Crystal, Symmetry, Case, Functional, Remark, Room-temperature resistivity [μΩ cm], experiment
Al2Ti3W3, "R32, #155", -, PBEsol, doubtful, 165, -
Ti2TaRu3, P4/mmm, -, PBEsol, -, 29, -
HfTaN2, P-6m2, on the lattice of HfMoN2, r2SCAN, -, 24, -
AuInPdSb, "P3m1, #156", -, PBEsol, -, 15, -
LaH, P63/mmc, -, PBEsol, -, 39, -
TaW2, "I4/mmm, #139", -, PBEsol, -, 4, -
BHfSiZr, "P4/mmm, #123", -, r2SCAN, -, 12, -
ReW, "Pm-3m, #221", -, r2SCAN, -, 19, -
WC-type vanadium nitride, "P-6m2, #187", -, r2SCAN, doubtful, 20, "VN (fcc, Fm-3m): resistivity 85 μΩ cm"
InTe, Fm-3m, -, r2SCAN, -, 25, -
NiAs-type palladium monotelluride, -, +1.5% biaxial strain in the (0001) plane, PBEsol, -, 22, "unstrained PdTe (NiAs-type hexagonal, P63/mmc): resistivity 61.7 μΩ cm (single crystal, 300 K, four-probe resistivity)"
MgRh, "Pm-3m, #221", on the lattice of RhAl, PBEsol, -, 4, -